First-principles data

Calculations on Cu on the Ni site in Sc₃Ni₂Ga intermetallic (space group P4/mmm) (1/8 substitution) with DFT-r2SCAN yield a substitution energy of 0.33 eV.
With SCAN+rVV10, we obtain for RuPtNi2Al4 (space group P4mm) (remark: doubtful: it includes the strain energy of another functional's geometry) a formation energy of -0.93 eV per atom.
With HSE12s, we obtain for a (001)-oriented slab of iron fluoride (FeF₂) (approximately 10 Å thick) (remark: not the ground state) a net magnetic moment of 1.33 μB per atom.
In experiments on bulk In2S3 (β, I41/amd), the band gap is 2.0 eV (direct). With DFT-HSE06, we obtain for the (110) surface of In2S3 (space group Imm2) (11.2 Å film) a calculated band gap of 2.80 eV.
Calculations on a neutral B antisite on the Mn site (8-fold site) in BGe₃Mn₅ (space group P6₃/mcm) (36-site supercell, all Δμ = 0 relative to the elemental phases) with DFT-r2SCAN yield a formation energy of 3.00 eV.
Measurements on CdSe (F-43m) find an electron mass of 0.119 m_e (film, doped, 10.5 nm, 4.2 K, cyclotron resonance). With DFT-r2SCAN, we obtain for sphalerite-type CdSe a mean electron effective mass of 0.09 electron masses.
With HSE03, we obtain for Bi on the W site (site 1 of 4) in CN₃Nb₂W₂ (space group P3m1) (x_Bi = 25%) a density of states within about 0.4 eV of the Fermi level of 0.219 states/eV per atom.
Calculations on Pb on the Sn site in ordered Sn₀.₂₅Ge₀.₇₅Se₀.₂₅Te₀.₇₅ (space group Pm) (1/4 substitution) with DFT-HSE06 yield a calculated widest gap near the Fermi level of 0.729 eV and a calculated gap between filled and empty levels of 0.729 eV.
Calculations on a neutral P antisite on the Cu site in zirconium copper phosphide (Zr₄CuP) (space group P4/mcc) (24-site supercell, all Δμ = 0 relative to the elemental phases) with DFT-PBEsol yield a formation energy of -3.40 eV.
Calculations on Sr2Au2Al (space group C2/m) with DFT-PBEsol yield a density of states within about 0.4 eV of the Fermi level of 0.633 states/eV per atom.
With vdW-DF-C09, we obtain for the (101̄1) facet of Co₂CuSn₄ intermetallic (space group R3̄m) (t_film = 7.0 Å) a density of states within about 0.2 eV of the Fermi level of 0.750 states/eV per atom.
With DFT-HSE06, we obtain for Ruddlesden-Popper Cu₂F₇K₃ a density of states within about 0.4 eV of the Fermi level of 0.000 states/eV per atom and a largest spin moment on one atom of 0.867 μB.
Calculations on a (100)-oriented slab of palladium silver fluoride (PdAgF₄) (~11 Å thick ({110} of the parent tetragonal lattice)) with PBEsol+DMFT yield a largest lasting moment of a d shell in the paramagnet of 1.598 μB and a largest instantaneous moment of a d shell of 1.725 μB.
With DFT-HSE06, we obtain for C on the As site in francium copper arsenide (Fr₃Cu₃As₂) (space group R3̄m) (1/8 substitution) a calculated widest gap near the Fermi level of 1.125 eV, a calculated gap between filled and empty levels of 1.125 eV, a net spin moment of the cell of 1 μB and a largest spin moment on one atom of 0.289 μB.
With PET-OMat-S (machine-learned potential), we obtain for Cu on the Mg site in Mg₃RhPd₂Ga₃ intermetallic (space group P6̄2m) (1/9 substitution) a substitution energy of 0.84 eV.
Calculations on BaPdPb₃ intermetallic (space group Fmm2) with MACE-MPA-0 (machine-learned potential) yield a volume of 31.0 Å³ per atom.